formula	symmetry	theory	incompressibility [GPa]	expt.
Cu2In2SeS3	C2	DFT (r2SCAN)	70	-
Pt3B2	No. 167	DFT (r2SCAN)	256	-
CaZr2Ir2	No. 139	DFT (r2SCAN)	96	-
BaAg3Al5	Cmcm	DFT (r2SCAN)	71	-
Ca3Co2O6	R-3c	DFT (r2SCAN)	146	bulk modulus = 154 GPa (powder, 295 K, synchrotron XRD in a diamond anvil cell to 32 GPa)
K2SnTe3	No. 2	r²SCAN+rVV10	14	-
Hf4ZrN5	I4/m	DFT (r2SCAN)	279	-
Cd4ZnO5	No. 160	DFT (r2SCAN)	111	-
ScTe3	Cmcm	r²SCAN+D4	45	-
La5Ru3Ga2	No. 199	DFT (r2SCAN)	75	-
Rb16K7PbRh8Cl48	No. 8	DFT (r2SCAN)	10	-
Pt2Te3	No. 166	DFT (r2SCAN)	48	-
Fe9Ga7O24	No. 1	r²SCAN+U	192	-
HgBeSe2	No. 115	r²SCAN+rVV10	65	-
Zr2H3	P42/mcm	DFT (r2SCAN)	133	-
Nb4Re	No. 166	DFT (r2SCAN)	213	-
TbCoSi	No. 62	DFT (r2SCAN)	94	-
NaSr3NbO6	No. 167	DFT (r2SCAN)	101	-
LaRh2Zn4	No. 136	DFT (r2SCAN)	112	-
Co16Ru47Zn	No. 8	DFT (r2SCAN)	284	-
Ti8CN7	No. 225	DFT (PBEsol)	298	-
Ba3Sc2MoO9	P-3m1	DFT (r2SCAN)	141	-
D022 NbAl3	-	r²SCAN+rVV10	138	-
Sc3InS6	No. 15	DFT (r2SCAN)	57	-
CeThCN	No. 123	DFT (r2SCAN)	129	-
Ti3NiZn2	No. 123	DFT (r2SCAN)	129	-
MoO(PO4)	No. 85	r²SCAN+U	54	-
CsAg2InS3	No. 14	r²SCAN+rVV10	39	-
rorisite (CaClF)	No. 129	r²SCAN+rVV10	62	-
Er2CI2	No. 164	r²SCAN+D4	36	-
PbZrO4	No. 13	DFT (r2SCAN)	150	-
DyPdIn5	No. 123	DFT (r2SCAN)	72	-